We ran PBE+D3(BJ) on α-quartz SiO₂ (No. 152) (+1.5% biaxial strain in the (0001) plane, other dimensions held) (remark: doubtful) and found that its hole effective mass m_h* harmonically averaged over directions is 3.026 m_e.
When Si₂CO₆ (No. 5) (-2.4% uniaxial strain along [010]) is calculated with DFT (LDA), the hole effective mass m_h* harmonically averaged over directions is 3.106 m_e, the total energy per atom referenced to zero strain is 2.190 meV atom⁻¹ and the uniaxial stress (tension positive) is -2.556 GPa.
When PbCdTe2 (P3m1) (at 2 GPa) is calculated with mBJ, the hole effective mass m_h* harmonically averaged over directions is 0.433 m_e.
We ran DFT (PBEsol) on Sc₃InAl₂N₆ (No. 156) and found that its hole effective mass m_h* harmonically averaged over directions is 0.535 m_e, its VRH shear modulus G is 144.4 GPa, its E_Hill is 355.0 GPa, its elastic stiffness constant C11 is 424.0 GPa and its elastic stiffness constant C12 is 130.9 GPa.
When Cs₂CaH₂Cl₂ (No. 123) is calculated with DFT (LDA), the hole effective mass m_h* harmonically averaged over directions is 3.162 m_e.
We ran MS2 on WS₂ (No. 194) (+3.6% biaxial strain in the (0001) plane) and found that its hole effective mass m_h* harmonically averaged over directions is 0.523 m_e. In experiments on WS2 (single layer, P63/mmc), the hole mass is 0.39 m_e (monolayer, film, 300 K, parabolic fit of ARPES bands).
We ran GFN1-xTB (tight binding) on 4H-SiC (+1% biaxial strain in the (11-20) plane) and found that its hole effective mass m_h* harmonically averaged over directions is 1.002 m_e, its total energy per atom referenced to zero strain is 3.163 meV atom⁻¹ and its ⟨σ_∥⟩ (tension positive) is 4.438 GPa. As measured, unstrained SiC (4H, P63mc) has a hole mass of 1 m_e (density-of-states).
When Sb₂S₃ (No. 12) (-4.5% uniaxial strain along [100], other dimensions held) is calculated with revPBE+D3(BJ) (remark: doubtful: the k-points may have missed a band edge, or a crossing of bands), the hole effective mass m_h* harmonically averaged over directions is 0.390 m_e.
We ran DFT (PBE) on Pb₃ZnS₂Se₂ (No. 139) (remark: doubtful: the gap is so narrow that the bands may be inverted) and found that its hole effective mass m_h* harmonically averaged over directions is 0.167 m_e.
We ran DFT (LDA) on ScGe₂SbTe₅ (No. 156) (+0.75% shear strain between [11-20] and [0001]) and found that its hole effective mass m_h* harmonically averaged over directions is 0.108 m_e.
When famatinite-type Ga₀.₇₅Al₀.₂₅As is calculated with DFT (PBEsol), the hole effective mass m_h* harmonically averaged over directions is 0.112 m_e.
We ran AM05 on MgZn3O4 (P3m1) and found that its hole effective mass m_h* harmonically averaged over directions is 0.801 m_e.
We ran DFT (PBEsol) on Y2PbTiO6 (R32) and found that its hole effective mass m_h* harmonically averaged over directions is 4.223 m_e.
When CsCl-type TlBr (Pm-3m) is calculated with DFT (LDA), the hole effective mass m_h* harmonically averaged over directions is 0.259 m_e. In the lab, it shows a hole mass of 0.7 m_e (cubic, polaron).
When ordered Sn₀.₂₅Ge₀.₇₅O₂ (No. 71) (+1.6% uniaxial strain along [010]) is calculated with DFT (PBEsol), the hole effective mass m_h* harmonically averaged over directions is 1.334 m_e, the total energy per atom referenced to zero strain is 2.611 meV atom⁻¹ and the uniaxial stress (tension positive) is 5.536 GPa.
We ran GLLB-SC on CdGe₂I₆ (No. 164) (+1% biaxial strain in the (0001) plane) and found that its hole effective mass m_h* harmonically averaged over directions is 1.260 m_e.
When BaCaZr2O6 (Amm2) is calculated with DFT (PBEsol) (remark: doubtful), the hole effective mass m_h* harmonically averaged over directions is 1.827 m_e.
We ran revPBE+D3(BJ) on Sb₂AsPO₁₀ (No. 5) (-0.75% uniaxial strain along [001]) and found that its hole effective mass m_h* harmonically averaged over directions is 2.719 m_e.
When HfSi₂N₄ (No. 160) is calculated with GFN1-xTB (tight binding) (remark: doubtful), the hole effective mass m_h* harmonically averaged over directions is 2.273 m_e.
We ran DFT (PBEsol) on LiAgF₄ (No. 14) (at 5 GPa) (remark: doubtful) and found that its hole effective mass m_h* harmonically averaged over directions is 4.527 m_e.
When ordered Ge₀.₅Si₀.₅O₂ (No. 9) (on the lattice of SnSiO4) is calculated with DFT (LDA) (remark: doubtful), the hole effective mass m_h* harmonically averaged over directions is 2.773 m_e.
We ran DFT (LDA) on Na₂MgSe₂ (No. 72) (remark: doubtful) and found that its hole effective mass m_h* harmonically averaged over directions is 0.523 m_e.
When BaSrHf2O6 (P4/mmm) is calculated with DFT (PBEsol) (remark: doubtful), the hole effective mass m_h* harmonically averaged over directions is 1.215 m_e.
When a sheet of InTe is calculated with DFT (PBE) (remark: doubtful), the hole effective mass m_h* harmonically averaged over directions is 2.518 m_e.
When Ga₂Al₂SnO₈ (No. 12) (+1% uniaxial strain along [001]) is calculated with revPBE, the hole effective mass m_h* harmonically averaged over directions is 3.065 m_e, the total energy per atom referenced to zero strain is 0.732 meV atom⁻¹ and the uniaxial stress (tension positive) is 2.032 GPa.
When Mg₂SnSiN₄ (No. 82) is calculated with DFT (PBE), the hole effective mass m_h* harmonically averaged over directions is 1.105 m_e, the VRH shear modulus G is 77.12 GPa, the E_Hill is 196.2 GPa, the elastic stiffness constant C11 is 217.6 GPa and the elastic stiffness constant C12 is 94.80 GPa.
We ran GFN1-xTB (tight binding) on ordered Hf₀.₂₅Ti₀.₇₅O₂ (No. 10) (-0.5% biaxial strain in the (100) plane) and found that its hole effective mass m_h* harmonically averaged over directions is 0.904 m_e, its total energy per atom referenced to zero strain is 0.354 meV atom⁻¹ and its ⟨σ_∥⟩ (tension positive) is -1.116 GPa.
When In₄HfZrSi₂O₁₄ (No. 8) is calculated with DFT (PBE) (remark: doubtful), the hole effective mass m_h* harmonically averaged over directions is 3.295 m_e.
When Sr₂ZrTiO₆ (No. 25) (at 2 GPa) is calculated with GLLB-SC (remark: doubtful), the hole effective mass m_h* harmonically averaged over directions is 1.599 m_e.
We ran DFT (LDA) on LiNbO3-type MgSiO₃ and found that its hole effective mass m_h* harmonically averaged over directions is 1.786 m_e.
When ordered Ta₁.₅Nb₀.₅O₅ (No. 6) (-3.6% biaxial strain in the (001) plane, other dimensions held) is calculated with DFT (PBE), the hole effective mass m_h* harmonically averaged over directions is 2.002 m_e.
We ran PBE+D3(BJ) on GaAl3O6 (R3) (+3% uniaxial strain along [0001]) (remark: doubtful) and found that its hole effective mass m_h* harmonically averaged over directions is 1.807 m_e.